Computed values

CrCoPt$_{2}$ [P4/mmm] was studied in r²SCAN, where its largest local magnetic moment (spin contribution) equals 3.158 μB.

Within GGA-PBEsol, LaPd$_{2}$PtAuAg [Cm] is found to have a mean density of states in a window of roughly ±0.4 eV centred on E$_{F}$ of 0.506 states/eV per atom, a maximum zone-centre vibrational frequency of the computational cell of 260.1 cm-1 and an energy of mixing ΔE$_{mix}$ (reference states: LaPd$_{2}$Pt$_{2}$Ag and LaPd$_{2}$Au$_{2}$Ag, both in space group Imm2) of 2.795 meV atom⁻¹.

ordered Si$_{0.5}$Ge$_{0.5}$ [R$\bar{3}$m] (+3% biaxial strain in the (11-20) plane) was studied in GFN1-xTB (tight binding), where its computed bandgap equals 0.16 eV. In the lab, Si0.5Ge0.5 (alloy, amorphous) shows an optical gap of 1.43 eV (film, hydrogenated a-Si,Ge:H, about 50 at.% Ge, magnetron sputtered, Tauc plot).

Within r2SCAN+D3(BJ), cubic BN (+2% uniaxial strain along [001]) (remark: without LO-TO splitting) is found to have a top zone-centre optical mode of 1040 cm-1. Experimentally, unstrained BN (zinc blende, F-43m) has a highest zone-centre phonon of 1055 cm⁻¹ (UV Raman).

alpha-SnO [P4/nmm] (-3% uniaxial strain along [110], other dimensions held) was studied in rVV10, where its ΔE vs. the undeformed cell equals 8.874 meV atom⁻¹ and its uniaxial stress σ (positive in tension) equals -5.172 GPa.

CaSn$_{2}$Bi [P4/mmm] was studied in MACE-MPA-0 (machine-learned potential), where its atomic volume equals 28.8 A^3/atom.

V2MoO8 [Cmm2] (+1% uniaxial strain along [100]) was studied in MACE-MPA-0 (machine-learned potential), where its atomic volume equals 14.1 A^3/atom. Experimentally, unstrained V2MoO8 (Cmm2) has a volume of 13.18 Å³/atom (diffraction).

Zn$_{6}$Te$_{5}$Se [Cm] was studied in GLLB-SC, where its hole eff. mass (directional harmonic avg.) equals 0.242 m₀.

Within r²SCAN, MgPt$_{2}$Al [P4/mmm] is found to have a mean density of states in a window of roughly ±0.2 eV centred on E$_{F}$ of 0.233 states/eV per atom, a Hill-averaged shear modulus G$_{H}$ of 76.13 GPa, a Hill-averaged Young's modulus of 199.6 GPa, a c$_{11}$ of 262.6 GPa, a c$_{12}$ of 123.3 GPa and a c$_{13}$ of 145.7 GPa.

LaYMo$_{2}$N$_{6}$ [Amm2] (-1.5% biaxial strain in the (010) plane) was studied in SevenNet-0 (machine-learned potential), where its ΔE vs. the undeformed cell equals 2.743 meV atom⁻¹ and its average of the two in-plane principal stresses (tension taken as positive) equals -1.988 GPa.

Within r²SCAN, ordered Ga$_{0.4}$Sc$_{0.6}$N [R3m] is found to have an average electron effective mass of 0.25 m₀.

Au7Cu [Fmmm] was studied in r²SCAN, where its atomic volume equals 16.9 A^3/atom.

Within DFT-LDA, Sc2Se3 [Immm] (+0.5% uniaxial strain along [010]) is found to have a computed bandgap of 0.53 eV. When unstrained Sc2Se3 (Fddd) is measured, the band gap is 2.13 eV.

YScInN$_{3}$ [P3m1] (-2.25% biaxial strain in the (10-10) plane) was studied in r²SCAN, where its c-axis length equals 7.839 Å, its mass density equals 6.430 g/cm³, its mean distance to the closest neighbouring atom equals 2.281 Å, its minimum first-shell coordination distance d$_{min}$ of In equals 2.292 Å, its longest In–neighbour distance in the first coordination sphere equals 2.401 Å and its out-of-plane strain ε$_{⊥}$ for the (10$\bar{1}$0) orientation equals 1.430 %.

Y$_{5}$Ga [P4/mmm] was studied in r²SCAN, where its mean density of states in a window of roughly ±0.2 eV centred on E$_{F}$ equals 1.244 states/eV per atom, its ħω_p (directional average) equals 2.844 eV, its intraband plasma frequency ω$_{p}$ (E ∥ ab) equals 2.997 eV, its direction-averaged resistivity scaling figure of merit (ρ$_{0λ}$) equals 16.74 10⁻¹⁶ Ω m², its ab-plane ρ × λ equals 15.55 10⁻¹⁶ Ω m² and its (ρλ)_c equals 19.75 10⁻¹⁶ Ω m².

LuScCu2O4 [P-3m1] was studied in r2SCAN+D3(BJ), where its static dielectric constant ε$_{0}$ equals 11.9.